Computed values

We ran GGA-PBEsol on a neutral Hg vacancy (next to 1 S and 3 Te) in ordered HgS$_{0.5}$Te$_{0.5}$ (P6$_3$mc) (periodic cell with 32 atoms) and found that its calculated occupied-unoccupied gap is 0.000 eV.
When SnGeSiN$_4$ (P2$_1$/m) is calculated with GGA-PBE, the average electron effective mass is 0.27 m0.
When a freestanding sheet of Si$_4$H (Cl-terminated in place of the outermost H) is calculated with optB86b-vdW, the E$_{vac}$ − E$_{CBM}$ is 4.96 eV.
We ran vdW-DF-cx on the (100) surface of TiNiSi2 (Pmn21) (7.6 Å film) and found that its WF is 4.22 eV.
When Heusler Fe$_2$MnSi is calculated with LDA, the magnetization M is 0.75 μB/atom. When it is measured, the saturation moment per atom is 0.583 μB (L2_1).
When a (10$\bar{1}$0)-oriented surface of NbTa$_2$N$_3$ (P$\bar{6}$2m) (4.4 Å thin film) is calculated with GGA-PBE, the WF is 4.23 eV.
We ran GGA-PBE on a (001)-oriented surface of monoclinic ZrO$_2$ (5.2 Å thin film) (remark: doubtful: it includes the strain energy of another functional's geometry) and found that its E$_{surf}$ is 1.04 J/m². Measurements on ZrO2 (monoclinic, P21/c) find a mean surface energy of 1.9 J/m² (surface enthalpy, derived from calorimetric data).
When a (100)-oriented surface of ordered GaP$_{0.5}$As$_{0.5}$ (P$\bar{4}$m2) (5.9 Å thin film) is calculated with PBEsol+D3 (remark: doubtful: it includes the strain energy of another functional's geometry), the E$_{surf}$ is 1.02 J/m².
When TiP-type ZrAs (P63/mmc) is calculated with PBE+rVV10L, the electronic DOS in a window of about ±0.4 eV centered on the Fermi energy is 0.356 states/eV per atom.
We ran r²SCAN on N on the O site (site 1 of 2) in Cu$_3$Ca$_2$SrO$_6$ (P2/m) (sublattice concentration 1/12) and found that its electronic DOS in a window of about ±0.4 eV centered on the Fermi energy is 0.284 states/eV per atom.
When a (11$\bar{2}$0)-oriented surface of ordered Hg$_{0.5}$Zn$_{0.5}$Te (P3m1) (8.9 Å thin film) is calculated with RPBE+D3(BJ), the E$_{vac}$ − E$_{CBM}$ is 3.48 eV.
We ran Stillinger-Weber (force field) on Zn$_2$Hg$_2$CdTe$_5$ (Imm2) and found that its bulk elastic modulus is 47 GPa.
We ran GGA-PBE on a neutral H interstitial in ordered Sn$_{0.2}$Si$_{0.8}$C (P3m1) (40-atom supercell, referenced to the pure elements) and found that its energy of formation is 1.91 eV.
We ran GGA-PBEsol on a (110)-oriented surface of LaNaS$_2$ (I4$_1$/amd) (4.1 Å thin film) and found that its mean nearest-neighbour distance is 2.659 Å, its separation of the film's two opposite outermost atomic planes is 1.996 Å and its minimum interatomic distance is 2.653 Å.
When rock-salt PbSe is calculated with SCAN, the isotropic shear modulus μ (Hill approximation) is 29.95 GPa, the modulus of elasticity (Hill average) is 75.86 GPa, the elastic constant C$_{11}$ is 131.9 GPa, the elastic constant C$_{12}$ is 15.19 GPa, the elastic constant C$_{44}$ is 18.51 GPa and the ν$_{VRH}$ is 0.266. As measured, it has a shear modulus of 25.3 GPa (rock salt, ultrasonic sound velocity), a Young's modulus of 65.2 GPa (rock salt, ultrasonic sound velocity), a C11 of 124 GPa (cubic), a C12 of 19.8 GPa (rock salt, 195.8 K), a C44 of 15.9 GPa (rock salt, 298 K) and a Poisson's ratio of 0.291 (isotropic average of measured elastic constants).
We ran PBE+D3(BJ) on matlockite-type BiOI and found that its mean atomic volume is 24.3 Å³ per atom. In experiments on BiOI (P4/nmm), the volume is 24.16 Å³/atom (diffraction).